- C₂SiTi (P3m1, No. 156), +1% [0001] uniaxial strain, lateral dimensions fixed: PBE strain energy E_s 0.819 meV/atom, tension-positive uniaxial stress 2.260 GPa
- H₂NaO₂Rb (Pm, No. 6): r2SCAN (remark: without LO-TO splitting) top zone-centre optical mode 3821 cm-1
- GaSnAs2 (R-3m), at 7.5 GPa: PBE (remark: doubtful) average Fermi velocity 9.694 10⁵ m/s
- F₄KMnNa (I4mm, No. 107): CHGNet 0.3.0+D3(BJ) (machine-learned potential) volume per atom 15.9 A^3/atom
- Ga2Al2GeO8 (C2/m), +1% uniaxial strain along [010]: PET-MAD-S 1.6 (machine-learned potential) volume per atom 10.3 A^3/atom
- KCs3BrICl2 (P4/mmm), +3% shear strain between [001] and [100]: HSE06@PBE theoretical band gap 5.12 eV
- anatase-type O₂Zr (I4₁/amd, No. 141), ε_[001] = +3%, uniaxial: WC theoretical E_g (direct) 4.240 eV; vs experiment: unstrained O2Zr (monoclinic, P21/c): smallest direct gap 5.3 eV (electron energy loss spectroscopy)
- TaMoSe4, sheet, -1.2% biaxial strain in its plane: PBE+rVV10L WF 5.41 eV